DFT results

crystal  space group  system  theory  remark  result  observed
pyrolusite (MnO2)  -  -  PBEsol, harmonic  -  lowest optical phonon at Γ (negative if imaginary) by PBEsol 125 cm⁻¹; highest phonon at Γ without the LO shift by PBEsol 760 cm⁻¹; lowest phonon among the waves that double the cell (negative if imaginary) by PBEsol 142 cm⁻¹; most imaginary phonon (negative, or 0 if there is none) by PBEsol 0 cm⁻¹; top of the phonon spectrum by PBEsol 760 cm⁻¹; mean phonon frequency by PBEsol 424 cm⁻¹  MnO2 (lambda, delithiated spinel, Fd-3m): highest zone-centre phonon = 640 cm⁻¹ (powder, ex situ Raman mapping)
SrZn2Sb2 (103) surface  P4/nmm  -  r2SCAN+rVV10  -  work function 3.86 eV  -
Mg6MnO8  Fm-3m  temperature: 300  Boltzmann equation in the hybrid HSE06  -  mean width of the phonons, as a share of their frequency, at 300 K by the Boltzmann equation in HSE06 1.00 %; share of the lattice thermal conductivity that is tunnelling between modes at 300 K by the Boltzmann equation in HSE06 4.26 %  -
LaBiO3  R-3  carriers: electrons  PBEsol, with HSE06's band energies  -  acoustic phonons' share of the electrons' resistance, to the nearest 5% 10 %; electrons' density-of-states mass on HSE06's bands 2.07 mₑ  -
CoBO3  R-3c  temperature: 300, grain: 20, mass of: Co, mass: 27.0  Boltzmann equation in r2SCAN, with Co's mass set to 27  -  mean lattice thermal conductivity at 300 K by the Boltzmann equation in r2SCAN, with one element's mass changed 79.59 W/(m K); lattice thermal conductivity in its best direction at 300 K by the Boltzmann equation in r2SCAN, with one element's mass changed 80.14 W/(m K); lattice thermal conductivity in its worst direction at 300 K by the Boltzmann equation in r2SCAN, with one element's mass changed 78.49 W/(m K); ratio of the best direction's lattice thermal conductivity to the worst's at 300 K by the Boltzmann equation in r2SCAN, with one element's mass changed 1.02; mean lattice thermal conductivity with one isotope of each element at 300 K by the Boltzmann equation in r2SCAN, with one element's mass changed 81.32 W/(m K); mean width of the phonons, as a share of their frequency, at 300 K by the Boltzmann equation in r2SCAN, with one element's mass changed 0.32 %  -
ZnSb2  P41212  -  hybrid DFT (HSE06)  -  calculated least direct gap 1.38 eV  -
HgCdP4  Pc  -  r2SCAN+rVV10  -  volume 22.9 Å³/atom  -
Al3MoO6  R3  temperature: 300, grain: 20  Boltzmann equation in PET-OMat, on a structure that the potential relaxed and DFT didn't  -  mean lattice thermal conductivity in grains of 20 nm at 300 K by the Boltzmann equation in a learned potential 4.51 W/(m K)  -
SrBiTi2O6  Fm-3m  -  r2SCAN, for the best-conducting or the mean polarisation  -  energy of the lowest plasmon for the best-conducting or the mean polarisation 1.66 eV  -
ZrSnO4  Cmmm  temperature: 300  hybrid DFT (HSE06)  -  lattice thermal conductivity in its best direction at 300 K by the Boltzmann equation in HSE06 40.74 W/(m K); mean lattice thermal conductivity with one isotope of each element at 300 K by the Boltzmann equation in HSE06 31.05 W/(m K); share of the heat-carrying phonons' scattering that is by four-phonon collisions at 300 K by the Boltzmann equation in HSE06 3.5 %; free path beyond which half of the heat is carried at 300 K by the Boltzmann equation in HSE06 63.4 nm; lattice thermal conductivity along a at 300 K by the Boltzmann equation in HSE06 25.52 W/(m K); lattice thermal conductivity along b at 300 K by the Boltzmann equation in HSE06 24.22 W/(m K)  -
GaP3N6  P-1  -  DFT (r2SCAN)  -  formation energy -0.50 eV/atom  -
SrSn3O4  P-62c  -  hybrid DFT (HSE06)  -  calculated band gap 2.39 eV  -
GaAlB2O6  P21/c  -  DFT (r2SCAN)  -  density 4.42 g/cm³; cohesive energy 6.17 eV/atom  -
LuSe2  P21/c  -  DFT (r2SCAN)  -  width of the hyperbolic range of photon energy 0.00 eV; chroma C* 18; lightness L* 71; redness a* 0.00; yellowness b* 18; share of sunlight that a flat surface absorbs 54 %  -
NaGeB6  Imma  -  DFT (r2SCAN)  -  net magnetic moment 0.00 μB/atom  -
Ta3Cu  Pm-3n  -  DFT (r2SCAN)  -  volume 16.6 Å³/atom  -
MgHf2CoNi2Sb3  Cm  -  DFT (r2SCAN)  -  volume 18.4 Å³/atom  -
Bi4CoRh3Te4  R3  -  r2SCAN+rVV10  -  formation energy -0.33 eV/atom  -
KPbLaSn2Te5  R3m  temperature: 600, bands: hse06, carriers: electrons, doping: 19  AMSET without the carriers' screening of phonons (r2SCAN's bands fitted to HSE06's, with spin-orbit coupling)  -  Seebeck coefficient with 10¹⁹ electrons per cm³ at 600 K by AMSET -324 μV/K; peak power factor with electrons at 600 K by AMSET 8.1 μW/(cm K²); peak power factor with electrons at 600 K by AMSET along the best axis 12.2 μW/(cm K²); ratio of the best axis's peak power factor with electrons at 600 K by AMSET to the worst axis's at that doping 480.2; peak figure of merit with electrons at 600 K for an assumed lattice 0.32  -
TlAgTiTe3  Cmcm  -  DFT (r2SCAN)  the magnetic order is undecided  net magnetic moment 0.00 μB/atom  -
PtPS  Pbcn  gap: HSE06, wavelength: 248, period: 100, width: 30, height: 150  an index that was given by hand  with an index that was given by hand  wire-grid extinction ratio at 248 nm 47.7 dB; wire-grid transmittance at 248 nm 42 %; film's refractive index n at 248 nm 2.68; film's extinction coefficient k at 248 nm 1.68  -
YAg3Se3  P1  -  r2SCAN+rVV10  -  net magnetic moment 0.00 μB/atom  -
TaON  Pmn21  wavelength: 193  HSE06 with independent particles, at long wavelengths  -  long-wave refractive index by independent particles on HSE06's bands 2.62; long-wave birefringence by independent particles on HSE06's bands 0.310  -
Ag5Zn4Al  R-3m  -  DFT (r2SCAN)  -  shear modulus 29 GPa; Young's modulus 79 GPa  -
TiNb2  Fmmm  -  r2SCAN+rVV10  -  net magnetic moment 0.00 μB/atom  -
LaPt3Se4  Pm-3n  -  DFT (r2SCAN)  -  net magnetic moment 0.00 μB/atom  -
K5Ni6O12  P1  -  r2SCAN+U  the magnetic order is undecided  largest atomic moment 0.93 μB; magnetisation 0.03 T; lead of parallel spins over the best other order -17 meV per magnetic atom  -
Sr4Ga7Al3Ge13  P-43n  -  DFT (r2SCAN)  -  lowest optical vibration 46 cm⁻¹; highest vibration at Γ, without the longitudinal shift 338 cm⁻¹; frequency of Sr in step with its own copies 67 cm⁻¹  -
ZrNb2C3 (10-10) surface  P63/mmc  -  DFT (r2SCAN)  -  surface energy 2.05 J/m2  -
LuPtSn  F-43m  -  DFT (LDA)  -  formation energy -1.04 eV/atom  -
Y2ScH3O3  Imm2  temperature: 300  DFT (r2SCAN)  -  lattice thermal conductivity in its best direction at 300 K by the Boltzmann equation in r2SCAN 12.83 W/(m K); mean lattice thermal conductivity with one isotope of each element at 300 K by the Boltzmann equation in r2SCAN 12.63 W/(m K); share of the heat-carrying phonons' scattering that is by four-phonon collisions at 300 K by the Boltzmann equation in r2SCAN 4.2 %; free path beyond which half of the heat is carried at 300 K by the Boltzmann equation in r2SCAN 72.7 nm; lattice thermal conductivity along a at 300 K by the Boltzmann equation in r2SCAN 12.64 W/(m K); lattice thermal conductivity along b at 300 K by the Boltzmann equation in r2SCAN 12.40 W/(m K)  -
InGeSe  R-3m  -  DFT (r2SCAN)  -  volume 28.2 Å³/atom  -